Calculated properties

Within HSE06@PBE, the (001) surface of Na3HF2 in C2/m (12.7 Å film) is found to have a calculated smallest direct gap of 4.731 eV.
Within HSE06@PBE, the (100) facet of ordered Ga$_{0.5}$Al$_{0.5}$As in Pmn2$_1$, #31 (slab thickness = 6.0 Å) is found to have a calculated smallest direct gap of 0.945 eV.
Within HSE06@PBE, a (11-20)-oriented Al2 Ga1 In1 N4 surface in #156 (4.8 Å slab) is found to have a calculated smallest direct gap of 2.198 eV.
Within r2SCAN+D3(BJ)-ATM+SOC, matlockite-type SrFCl is found to have a calculated smallest direct gap of 6.478 eV.
Within vdW-DF-C09, a sheet of ScCl3 in R-3 (1 layer) is found to have a calculated smallest direct gap of 3.802 eV.
WMoTe4 in Pmma was studied in HSE06@PBE, where its calculated smallest direct gap equals 1.279 eV.
Experiment gives bulk Ga2S3 (Cc) a band gap of 3.4 eV. The (010) facet of alpha′-digallium trisulfide in Cc, #9 (slab thickness = 12.8 Å) was studied in DFT-PBE, where its calculated smallest direct gap equals 1.833 eV.
When bulk CsCl (Pm-3m) is measured, the band gap is 8.4 eV (approximate, exciton absorption not clearly separated, optical absorption). The (110) facet of B1 caesium chloride (slab thickness = 14.6 Å) was studied in MS2, where its calculated smallest direct gap equals 4.871 eV.
As measured, Si3N4 (Fd-3m) has a band gap of 4.85 eV (powder, soft X-ray emission and absorption). Within HSE06@PBE, β-trisilicon tetranitride in P6$_3$/m, #176 is found to have a calculated smallest direct gap of 5.961 eV.
Within GLLB-SC, InGaAlN3 in P21 is found to have a calculated smallest direct gap of 2.988 eV.
As measured, bulk WS2 (P63/mmc) has a smallest direct gap of 1.98 eV (300 K, A exciton transition energy, exciton binding not added). Within rev-vdW-DF2, a 2D sheet of 2H-tungsten(IV) sulfide in P6$_3$/mmc, #194 (3-layer slab) is found to have a calculated smallest direct gap of 1.826 eV.
When In0.5Al0.5P (zincblende random alloy, F-43m) is measured, the smallest direct gap is 2.6 eV (film, low-temperature optical absorption). The (11-20) facet of CuPt-type In$_{0.5}$Al$_{0.5}$P (slab thickness = 6.0 Å) was studied in DFT-PBEsol, where its calculated smallest direct gap equals 0.569 eV.
When YTaO4 (C2/c) is measured, the band gap is 5.0 eV (transmittance). M'-yttrium orthotantalate in P2/c, #13 was studied in DFT-PBEsol, where its calculated smallest direct gap equals 4.379 eV.
A 2D sheet of HfSnS$_2$Se$_2$ in Pm, #6 (2-layer slab) was studied in HSEsol (remark: doubtful: the gap is so narrow that the bands may be crossed or inverted), where its calculated smallest direct gap equals 1.022 eV.
Experiment gives bulk GaAs (F-43m) a band gap of 1.4 eV (300 K). The (110) facet of cubic gallium monoarsenide (slab thickness = 22.4 Å) was studied in HSE06@PBE, where its calculated smallest direct gap equals 1.118 eV.
The (11-20) facet of SnGeSTe in R3m, #160 (slab thickness = 6.2 Å) was studied in HSE06@PBE, where its calculated smallest direct gap equals 0.856 eV.